{"compound": "hexagonal InGaO3", "method": "PBEsol", "remark": "without LO-TO splitting", "highest optical phonon frequency at Γ [cm-1]": 653}
{"compound": "Cd2Zn3S3Se2", "space_group": "R3m", "system": "-3% uniaxial strain along [0001]", "method": "Stillinger-Weber (force field)", "atomic volume [Å³ per atom]": 23}
{"compound": "Li2Zn", "space_group": "R3m", "method": "PET-OMAD-S (machine-learned potential)", "atomic volume [Å³ per atom]": 16}
{"compound": "WReS2Se2", "space_group": "P-6m2", "system": "+1.5% biaxial strain in the (0001) plane", "method": "optB88-vdW", "electronic density of states near the Fermi level (within about 0.2 eV) [states/eV per atom]": 0.579, "half-trace of the in-plane stress tensor (compression negative) [GPa]": 2.155}
{"compound": "VNbN2", "space_group": "P63/mmc", "method": "vdW-DF2", "remark": "doubtful: it includes the strain energy of another functional's geometry", "ΔE_f [eV atom⁻¹]": -1.1}
{"compound": "Sc3GaN4", "space_group": "Pmmm", "method": "PET-OMat-S (machine-learned potential)", "atomic volume [Å³ per atom]": 11}
{"compound": "ReSSe", "system": "nanosheet", "method": "PBE", "remark": "doubtful", "electron work function [eV]": 4.3}
{"compound": "TaIr3O8", "space_group": "Cmmm", "method": "SevenNet-l3i5 (machine-learned potential)", "atomic volume [Å³ per atom]": 11}
{"compound": "LiLuCr3O8", "space_group": "P3m1", "method": "PBE+U", "ΔE_f [eV atom⁻¹]": -2.5}
{"compound": "Al3AsP2", "space_group": "P3m1", "method": "PET-OMat-S (machine-learned potential)", "elastic stiffness coefficient c44 [GPa]": 38.89, "Poisson's ratio (Voigt–Reuss–Hill average)": 0.258, "Vickers hardness predicted by an empirical model [GPa]": 6.664, "v_L (polycrystal) [km s⁻¹]": 6.988, "transverse elastic wave velocity in the polycrystal [km s⁻¹]": 3.988, "θ_D^el [K]": 472.9}
{"compound": "BaSrTi2O6", "space_group": "Pm", "system": "+0.8% biaxial strain in the (100) plane", "method": "PBE", "directionally averaged hole effective mass (harmonic mean) [m0]": 1.203}
{"compound": "Cd6S3SeTe2", "space_group": "P3m1", "system": "+3% biaxial strain in the (11-20) plane", "method": "Stillinger-Weber (force field)", "strain energy [meV per atom]": 15.65, "half-trace of the in-plane stress tensor (compression negative) [GPa]": 2.881}
{"compound": "HgZn3S3Se", "space_group": "P3m1", "method": "PBE0@PBE", "calculated lowest direct bandgap [eV]": 1.678}
{"compound": "La2CrFeO6", "space_group": "Fm-3m", "method": "PET-OMat-S (machine-learned potential)", "remark": "not the ground state", "v_L (polycrystal) [km s⁻¹]": 5.037, "transverse elastic wave velocity in the polycrystal [km s⁻¹]": 3.648, "θ_D^el [K]": 509.5}
{"compound": "rutile (TiO2)", "system": "-1% uniaxial strain along [100]", "method": "rigid-ion Morse (force field)", "strain energy [meV per atom]": 0.852, "uniaxial stress (+ tensile, − compressive) [GPa]": -2.600}
{"compound": "orthorhombic WTe2", "system": "-2.4% biaxial strain in the (001) plane", "method": "r2SCAN+D3(BJ)", "a-axis lattice constant [angstrom]": 3.418, "lattice parameter b [angstrom]": 6.122, "cell length c [angstrom]": 14.53, "volumetric mass density [g/cm^3]": 9.591, "mean nearest-neighbour (NN) spacing [angstrom]": 2.729, "shortest Te–X distance (X in the first shell) [angstrom]": 2.702, "measured": "WTe2 (Td orthorhombic, Pmn21): a = 6.282, c = 14.07 Å (300 K, powder XRD, on the paper's own axes); unstrained WTe2 (orthorhombic, Pmn21): density 9.43 g/cm³ (298 K)"}